Simulation summary

ZnTe (P6_422, hexagonal)
functional: PBE
density ρ: 6.02 g/cc
E_hull (compound itself excluded from the hull): 151 meV per atom
cohesive energy Ec: 2.08 eV atom⁻¹
experiment: ZnTe (F-43m): cohesive energy = 2.25 eV per atom (298 K); ZnTe (zinc blende, F-43m): density = 5.54 g/cm³

LiLa2MnO6 (P2_1/c, monoclinic)
functional: r2SCAN+U
magnetization M: 0.20 μB per atom

Cu2Zn2Al4Te9 (P1, triclinic)
functional: r2SCAN+rVV10
E_form: -0.47 eV atom⁻¹

KCrSe (P4/nmm)
functional: r2SCAN+rVV10
max. atomic moment: 3.82 μ_B
saturation magnetisation μ_0M_s: 0.00 T
unsigned degree of spin polarisation at EF: 0.0 %
magnetic energy difference ΔE = E_other − EFM (lowest-energy other order): -413 meV per magnetic atom

CaVSi2O6 (C2/c, monoclinic)
functional: HSE06
calculated direct gap Eg^dir: 3.36 eV
density ρ: 3.56 g/cc

CoF3 (C2/m, monoclinic)
functional: r2SCAN+U
density ρ: 3.79 g/cc
E_hull (compound itself excluded from the hull): 7 meV per atom
experiment: CoF3 (hexagonal, R-3c): density = 3.88 g/cm³

LiGaSi (P6_3mc, hexagonal)
functional: r²SCAN
mean atomic volume: 16.2 Å³/atom
experiment: LiGaSi (F-43m): volume = 18.83 Å³/atom (diffraction)

Na2SiB3 (R-3m)
functional: PBE
density ρ: 1.98 g/cc
E_hull (compound itself excluded from the hull): 56 meV per atom
cohesive energy Ec: 4.27 eV atom⁻¹

Mg2TcO4 (Imm2)
functional: PBE
density ρ: 4.50 g/cc
E_hull (compound itself excluded from the hull): 15 meV per atom
cohesive energy Ec: 5.35 eV atom⁻¹

CsNb(PO4)2 (C2/m, monoclinic)
functional: PBE
magnetization M: 0.00 μB per atom

MgB2O4 (P2_1, monoclinic)
functional: r2SCAN0
mean atomic volume: 7.8 Å³/atom

CrAt3 (R-3, rhombohedral)
functional: HSE06+D3
max. atomic moment: 3.31 μ_B
saturation magnetisation μ_0M_s: 0.25 T
magnetic energy difference ΔE = E_other − EFM (lowest-energy other order): 7 meV per magnetic atom

NaMn4As3 (P4/mmm, tetragonal)
functional: PBE
mean atomic volume: 18.0 Å³/atom

Eu2SiN3H (Immm, orthorhombic)
functional: r²SCAN
bulk modulus B0: 153 GPa

KNaCrCl4 (P2_1, monoclinic)
functional: r2SCAN+rVV10
E_form: -1.89 eV atom⁻¹

NaGdTe2 (R-3m, rhombohedral)
functional: r2SCAN+rVV10
max. atomic moment: 7.03 μ_B
saturation magnetisation μ_0M_s: 0.00 T
magnetic energy difference ΔE = E_other − EFM (lowest-energy other order): -1 meV per magnetic atom

TiH3 (P6_3/mmc, hexagonal)
functional: PBEsol, harmonic
lowest Γ-point optical phonon frequency (PBEsol, negative if imaginary): 169 cm⁻¹
PBEsol maximum zone-center phonon frequency without the nonanalytic term: 1560 cm⁻¹
lowest cell-doubling zone-boundary phonon frequency from PBEsol (imaginary frequencies given as negative): 117 cm⁻¹
PBEsol minimum phonon frequency ω_min (negative if imaginary, otherwise set to 0): -115 cm⁻¹
maximum phonon frequency (PBEsol): 1625 cm⁻¹

VCl2 (C2/c, monoclinic)
functional: r2SCAN+U
magnetization M: 0.00 μB per atom

Sr2CuO2Br (R-3m, rhombohedral)
functional: r2SCANh
mean atomic volume: 22.2 Å³/atom
experiment: volume = 22.21 Å³/atom (diffraction)

Li2VO3 (Fddd, orthorhombic)
functional: r2SCAN+U
mean atomic volume: 8.5 Å³/atom

ScZrBi (Pmmn, orthorhombic)
functional: PBE
density ρ: 7.96 g/cc
E_hull (compound itself excluded from the hull): 111 meV per atom
cohesive energy Ec: 4.63 eV atom⁻¹
DOS at the Fermi level: 0.78 per eV per atom

RhSbO4 (I4_1md, tetragonal)
functional: r2SCAN+rVV10
density ρ: 7.20 g/cc
E_hull (compound itself excluded from the hull): -43 meV per atom
cohesive energy Ec: 4.70 eV atom⁻¹

MoAl3 (C2/m)
functional: the RPA on formation and cohesion (on PBEsol's orbitals)
ΔEf^RPA: -0.33 eV atom⁻¹
E_coh (RPA): 4.34 eV atom⁻¹

CsNa11Th6F36 (R3)
functional: r²SCAN
magnetization M: 0.00 μB per atom